First-principles data

formula	symmetry	system	experiment	method	computed minimum direct band gap [eV]
B1 NaF	-	(111) in-plane biaxial strain of +2%	unstrained NaF (NaCl structure, Fm-3m): band gap = 11.6 eV	PBE0@PBE	8.831
In3GaP4	P-43m, #215	-	In0.75Ga0.25P (P63mc): band gap = 1.6 eV (nanostructure, 10 K, photoluminescence assigned to band-to-band emission)	GGA-PBE	0.619